{"compound": "PdAg2Sn4", "space_group": "C2/m, no. 12", "method": "DFT (r2SCAN)", "density of states within about 0.2 eV of the Fermi level [states/eV per atom]": 0.345}
{"compound": "Nb3CoFe2", "space_group": "P4/mmm, no. 123", "method": "DFT (LDA)", "density of states within about 0.2 eV of the Fermi level [states/eV per atom]": 1.150, "spin polarisation near the Fermi level [%]": 37.65, "largest spin moment on one atom [μB]": 1.227}
{"compound": "antiperovskite Ca3SnO", "space_group": "Pm-3m, no. 221", "system": "+1.5% uniaxial strain along [111], other dimensions held", "method": "HSE12s", "computed smallest direct gap [eV]": 0.419, "energy relative to the unstrained cell [meV/atom]": 1.967, "uniaxial stress, positive in tension [GPa]": 1.978}
{"compound": "Cs2InH5", "space_group": "P4/mmm, no. 123", "method": "vdW-DF3-opt1", "remark": "without LO-TO splitting", "highest zone-center phonon [cm⁻¹]": 1315}
{"compound": "KMgCuSe2", "space_group": "P2/c", "method": "DD-PBE0", "computed band gap [eV]": 3.56}
{"compound": "VSi", "space_group": "P2_13, no. 198", "method": "r2SCAN+rVV10", "volume [Å³ per atom]": 13.0}
{"compound": "Sn4SSe6Te", "space_group": "P3m1", "system": "+3% uniaxial strain along [11-20]", "method": "r2SCAN+D3(BJ)", "density of states within about 0.4 eV of the Fermi level [states/eV per atom]": 0.128, "energy relative to the unstrained cell [meV/atom]": 5.548, "uniaxial stress, positive in tension [GPa]": 2.244}
{"compound": "TiVCr2N4", "space_group": "Pmmm", "system": "at 6 GPa", "method": "hybrid DFT (HSE06)", "remark": "doubtful", "magnetic moment [μB per atom]": 0.46}
{"compound": "HfVNi4", "space_group": "Pmmn, no. 59", "system": "on the lattice of VMoNi4", "method": "DFT-PBEsol", "computed band gap [eV]": 0.00}
{"compound": "MnPd11", "space_group": "Immm", "system": "+1.6% biaxial strain in the (001) plane", "method": "DFT-PBEsol", "remark": "not the ground state", "density of states within about 0.4 eV of the Fermi level [states/eV per atom]": 1.458, "spin polarisation near the Fermi level [%]": 7.67, "largest spin moment on one atom [μB]": 3.903, "energy relative to the unstrained cell [meV/atom]": 3.376, "mean in-plane stress, positive in tension [GPa]": 2.305}
{"compound": "In2GaAlN4", "space_group": "Amm2, no. 38", "system": "-1% uniaxial strain along [100]", "method": "GFN1-xTB (tight binding)", "volume [Å³ per atom]": 14.6}
{"compound": "Nb3Mo2Rh", "space_group": "Cmmm", "method": "SOGGA", "density of states within about 0.4 eV of the Fermi level [states/eV per atom]": 0.713}
{"compound": "CuAg3Zn2Si2S8", "space_group": "P1", "system": "+2% uniaxial strain along [010], other dimensions held", "method": "hybrid DFT (HSE06)", "computed band gap [eV]": 2.49}
{"compound": "ordered chalcopyrite zinc tin phosphide", "system": "+3% biaxial strain in the (110) plane, other dimensions held", "method": "hybrid DFT (HSE06)", "computed band gap [eV]": 1.25, "experimental value": "ZnSnP2 (chalcopyrite, I-42d): band gap = 1.45 eV (300 K, direct, undoped)"}
{"compound": "Ca4NiPd3Zn2", "space_group": "C2, no. 5", "method": "AM05", "density of states within about 0.2 eV of the Fermi level [states/eV per atom]": 0.433}
{"compound": "Ga2TeS", "space_group": "P4/mmm, no. 123", "method": "DFT (r2SCAN)", "volume [Å³ per atom]": 21.7}
{"compound": "CrRu5Si4", "space_group": "P4/mmm, no. 123", "method": "AM05", "remark": "not the ground state; doubtful", "spin polarisation near the Fermi level [%]": 25.41}
{"compound": "Ru2RhNiAl4", "space_group": "P4mm, no. 99", "method": "DFT (r2SCAN)", "formation energy [eV per atom]": -0.84}
{"compound": "ZnGa2S2TeSe", "space_group": "P1, no. 1", "system": "+1.6% uniaxial strain along [001]", "method": "SCAN", "median energy of the optical transitions [eV]": 5.395}
{"compound": "In2Al4N5As", "space_group": "P3m1, no. 156", "system": "on the lattice of Ga2Al4N5As", "method": "r2SCAN+rVV10", "computed band gap [eV]": 0.00}
{"compound": "In2Ga3Al3As8", "space_group": "P3m1", "method": "hybrid DFT (HSE06)", "computed smallest direct gap [eV]": 1.158}
{"compound": "MnSe (manganese selenide)", "space_group": "P6_3/mmc, no. 194", "method": "DFT-PBEsol", "remark": "not the ground state", "density of states within about 0.2 eV of the Fermi level [states/eV per atom]": 0.800, "mean Fermi velocity [10⁵ m/s]": 3.813, "spin polarisation near the Fermi level [%]": -8.60, "shear modulus (Hill average) [GPa]": 31.95, "Young's modulus (Hill average) [GPa]": 78.53, "elastic constant C11 [GPa]": 89.04}
{"compound": "Zn2GeO4 (zinc germanate)", "space_group": "R-3, no. 148", "system": "-3% uniaxial strain along [0001]", "method": "B3LYP", "volume [Å³ per atom]": 13.6, "experimental value": "unstrained Zn2GeO4 (R-3): volume = 13.41 Å³/atom (diffraction)"}
{"compound": "HfBi2", "space_group": "Pnma", "method": "DFT (LDA)", "density of states within about 0.4 eV of the Fermi level [states/eV per atom]": 0.341}
{"compound": "Zr6CrSb2", "space_group": "P-62m, no. 189", "system": "-1% uniaxial strain along [1-100]", "method": "hybrid DFT (HSE06)", "computed band gap [eV]": 0.00}
{"compound": "Zr2PdSi2", "space_group": "Immm, no. 71", "system": "at 1.5 GPa", "method": "DFT (r2SCAN)", "density of states within about 0.2 eV of the Fermi level [states/eV per atom]": 0.564}
{"compound": "C12H16Cl2AuN4O2", "space_group": "P-1, no. 2", "system": "at 2 GPa", "method": "BEEF-vdW", "remark": "doubtful: the average over energy may be far from the value at the Fermi level itself, and can even change the other way", "density of states within about 0.4 eV of the Fermi level [states/eV per atom]": 0.073}
{"compound": "LiLa2FeO6", "space_group": "R-3, no. 148", "system": "-1.5% uniaxial strain along [0001]", "method": "PBEsol+SOC", "remark": "not the ground state", "magnetic moment [μB per atom]": 0.30}
{"compound": "RbPbGeO3F", "space_group": "P-6m2, no. 187", "method": "hybrid DFT (HSE06)", "computed band gap [eV]": 4.11}
{"compound": "Mo6Ni7", "space_group": "R-3m, no. 166", "method": "PET-OMAD-S (machine-learned potential)", "volume [Å³ per atom]": 12.5}
{"compound": "In4Ga2Se5S", "space_group": "P3m1, no. 156", "method": "HSE06+D3", "electron effective mass [electron masses]": 0.15}
{"compound": "C28H12F4N4O2S2", "space_group": "P-1, no. 2", "system": "at 3 GPa", "method": "SCAN0", "computed band gap [eV]": 1.52}